DFT results

* ScGaN2 in P4/mmm, -2.4% uniaxial strain along [100]: PET-OMAD-S (machine-learned potential) ΔE vs. the undeformed cell 8.103 meV/atom, uniaxial stress (+ tensile, − compressive) -10.60 GPa
* GaSb, -0.8% uniaxial strain along [001]: PBEsol lowest zone-center optical phonon frequency (negative if imaginary) 220.5 cm-1
* ordered Mg0.25Zn0.75O in #156, -1% uniaxial strain along [0001]: rSCAN calculated minimum direct band gap 1.647 eV; vs observed: Mg0.25Zn0.75O (alloy, wurtzite, P63mc): band gap = 3.8 eV (film, 300 K, optical absorption)
* CsPbClI2 in #47, at 2 GPa: PBE distance from Pb to its farthest first-shell neighbor 2.767 angstrom, volumetric strain -10.16 %
* Bi2AuCuS4 in #6, +1.5% biaxial strain in the (001) plane, other dimensions held: PBEsol nearest-neighbor distance averaged over all atoms 2.477 angstrom, shortest Bi nearest-neighbour distance 2.753 angstrom, distance from Bi to its farthest first-shell neighbor 3.445 angstrom
* KLiNb2O6 in #146, -2% biaxial strain in the (0001) plane: PBE V/N 15.2 Å^3/atom
* InAlS3 in #167: PBE formation energy from the elements -0.66 eV per atom
* Ba2HfRuO6 in P4/mmm, +0.8% biaxial strain in the (001) plane: LAK (remark: not the ground state) net magnetization 0.22 μB/atom
* Ti2SnSiO8 in Pmmm, at 4 GPa: PBEsol electron effective mass m* 0.81 m₀
* Hf3Nb3CN5 in #99: PBEsol V/N 11.1 Å^3/atom
* TiTaMo in Imma, +5.4% shear strain between [100] and [001]: PBEsol electronic density of states near the Fermi level (within about 0.2 eV) 0.830 states/eV per atom, ΔE vs. the undeformed cell 7.370 meV/atom, τ 2.693 GPa
* ordered GaSe0.75S0.25 in #156, +3.6% shear strain between [11-20] and [0001]: r2SCAN+D3(BJ) harmonic mean of the directional hole effective masses 0.365 m₀, ΔE vs. the undeformed cell 0.874 meV/atom, τ 0.332 GPa
* CoNiGeSi in Pmc21, +3% uniaxial strain along [100]: PBEsol V/N 12.3 Å^3/atom
* ordered Cd0.5Hg0.5Se in #156, -1.5% uniaxial strain along [1-100]: PBE V/N 30.2 Å^3/atom
* Ba3Sr2Bi3 in P-4m2: PBE electronic density of states near the Fermi level (within about 0.2 eV) 0.606 states/eV per atom
* ordered Li0.5K0.5F in #123: PBE V/N 15.7 Å^3/atom
* CdBrI in #115: PBE+D3(BJ) (remark: doubtful) nearest-neighbor distance averaged over all atoms 2.725 angstrom, c-axis lattice parameter 11.94 angstrom
* Cu3SbS4 in I-43m, on the lattice of Na3SbS4: HSE06 calculated minimum direct band gap 1.916 eV; vs observed: unstrained Cu3SbS4 (famatinite, I-42m): band gap = 0.74 eV (298 K)
* La3FeAl2O9 in #123, +1% biaxial strain in the (110) plane: PBEsol V/N 11.0 Å^3/atom
* K3SbNb2O9 in #123: SevenNet-0 (machine-learned potential) (remark: without LO-TO splitting) highest-frequency Γ mode without LO–TO splitting 773 cm-1
* KInP2S7 in C2: PBE formation energy from the elements -0.52 eV per atom
* antifluorite Na2Te: PBE formation energy from the elements -0.94 eV per atom; vs observed: formation enthalpy = -351.3 kJ/mol (298 K)
* SbGa2PAs2 in #8: PET-OMAD-S (machine-learned potential) (remark: without LO-TO splitting) highest-frequency Γ mode without LO–TO splitting 342 cm-1
* ordered Zr0.5Ti0.5O2 in #119, -3% biaxial strain in the (001) plane, other dimensions held: rigid-ion Morse (force field) lowest zone-center optical phonon frequency (negative if imaginary) 228.0 cm-1
* hexagonal YAlO3 in P63/mmc: PBE lowest zone-center optical phonon frequency (negative if imaginary) 110.2 cm-1, average ε_∞ 3.803, mean long-wavelength refractive index 1.950, n_e − n_o -0.043; vs observed: YAlO3 (Pnma): size of the birefringence = 0.017 (single crystal, at 589 nm); YAlO3 (orthorhombic distorted perovskite (Pbnm), Pnma): electronic permittivity = 3.677 (single crystal, along a, 300 K, spectroscopic ellipsometry); YAlO3 (orthorhombic, Pnma): refractive index = 1.938 (single crystal, at 589 nm, birefringent)
* Mn5Pt3Ni2 in #123: PBEsol net magnetization 2.14 μB/atom
* La2Sn2O7 pyrochlore: PBEsol electron effective mass m* 0.35 m₀
* ordered Ge0.5Sn0.5O2 in #187: PW91 electron effective mass m* 0.24 m₀
* ordered In0.5Ga0.5S, free-standing 2D crystal: r2SCAN (remark: doubtful) IP 6.77 eV
* In2GaAlN4 in I-4: PBE calculated minimum direct band gap 1.154 eV
* Al2O3 in #160: rigid-ion Morse (force field) relative energy vs. the R-3c polymorph 120.9 meV/atom
* SnSi7C8 in P3m1: GLLB-SC harmonic mean of the directional hole effective masses 0.696 m₀